Simulation summary

compound; symmetry; functional; volume per atom [Å³ per atom]; measured
Ti2Mo3Si3; P1; r2SCAN+rVV10; 14.3; -
Tl2CdAs2Te5; R3m; r2SCAN meta-GGA; 31.9; -
Hg₃AsS₄Cl; P6₃mc, #186; vdW-DF3-opt2; 24.2; -
thallium antimonide; Pm3̄m, #221; r2SCAN+rVV10; 28.5; volume 28.76 Å³/atom (diffraction)
Bi₂Br₃Cl₃; P3, #143; r2SCAN+rVV10; 29.1; -
FeIr₈; I4/mmm, #139; r2SCAN meta-GGA; 14.0; -
actinium(III) fluoride; P6₃/mmc, #194; r2SCAN+rVV10; 15.0; -
lanthanum orthoborate; R3m, #160; r2SCAN meta-GGA; 12.2; LaBO3 (Pnma): volume 12.39 Å³/atom (296 K, diffraction)
TiP₂S₇; Fdd2, #43; r2SCAN meta-GGA; 32.2; -
Ga₄GeAs₃; P4̄3m, #215; r2SCAN meta-GGA; 22.9; -
KCoTiO₄; Pma2, #28; r2SCAN+rVV10; 12.8; -
LaYRu₄; F4̄3m, #216; r2SCAN meta-GGA; 18.3; -
Na₃CaNiGe; P4/nmm, #129; r2SCAN meta-GGA; 28.4; -
NaPbBi; Cmmm, #65; r2SCAN+rVV10; 28.8; -
AcBN2; Cmc21; r2SCAN meta-GGA; 14.5; -
BaAg2Bi2; I4/mmm; r2SCAN meta-GGA; 29.7; -